compound, space group, case, method, remark, electron band mass [m₀], expt.
ScIn2GaO6, R3, -2% uniaxial strain along [1-100], DFT-LDA, -, 0.29, -
MgZn3Se2Te2, P3m1, +1.6% biaxial strain in the (0001) plane, AM05, -, 0.14, -
HfGeO4, P-4m2, -, GGA-PBEsol, -, 0.23, -
K3Bi, Fm-3m, at 2 GPa, r²SCAN, -, 0.14, -
defect chalcopyrite CdGa2Se4, I-4, -, revTPSS, -, 0.15, "electron mass = 0.14 m_e (single crystal, 13 K, analysis of measured exciton spectra)"
Mg2TiSiO6, Cm, -, GGA-PBEsol, doubtful, 1.72, -
Pb3ZrTi2O9, Pmm2, +1% biaxial strain in the (010) plane, vdW-DF-C09, doubtful, 0.88, -
Mg2Zn2S3Se, P3m1, -, GLLB-SC, -, 0.23, -
SnSi2C3, P3m1, -, GGA-PBEsol, -, 0.31, -
HfZrTi2S8, P2/m, -, SCAN, doubtful, 0.82, -
LaY2GaO6, P3m1, -, GGA-PBEsol, -, 0.64, -
SnSrTi2O6, P4/mmm, -, GGA-PBE, doubtful, 0.64, -
NaMnF3, Pm-3m, -, LDA+U, -, 0.54, -
15R-ZnS, -, "-3% biaxial strain in the (0001) plane, other dimensions held", DFT-LDA, -, 0.16, unstrained ZnS (hexagonal (C6v)): electron mass = 0.28 m_e (single crystal)
HfSiC2, P3m1, "-1.5% biaxial strain in the (11-20) plane, other dimensions held", PBE+SOC, doubtful, 0.53, -
HgPtF6, R-3m, -, GGA-PBE, -, 1.29, -
LiPF6, R-3, +3% biaxial strain in the (0001) plane, GGA-PBE, -, 0.83, -
Ba2TiSnO6, Amm2, -, GLLB-SC, -, 0.44, -
CaMgNH, I41md, -, GLLB-SC, -, 0.74, -
LiGaO2, P41212, -, optB88-vdW, -, 0.41, -
TaVNb2O10, Cm, at 10 GPa, GGA-PBEsol, -, 0.70, -
low quartz (SiO2), -, +2.4% biaxial strain in the (0001) plane, GGA-PBEsol, -, 0.51, "SiO2 (amorphous): electron mass = 0.5 m_e (film, tunnelling effective mass, thermally grown thin oxide, Fowler-Nordheim tunnelling)"
cubic BaTiO3, Pm-3m, +3% uniaxial strain along [001], GGA-PBE, -, 0.60, "unstrained BaTiO3 (phase not stated): electron mass = 10 m_e (smallest effective mass, slightly oxygen-deficient)"
NaLaTi2O6, I-42m, at 4 GPa, optB88-vdW, doubtful, 0.70, -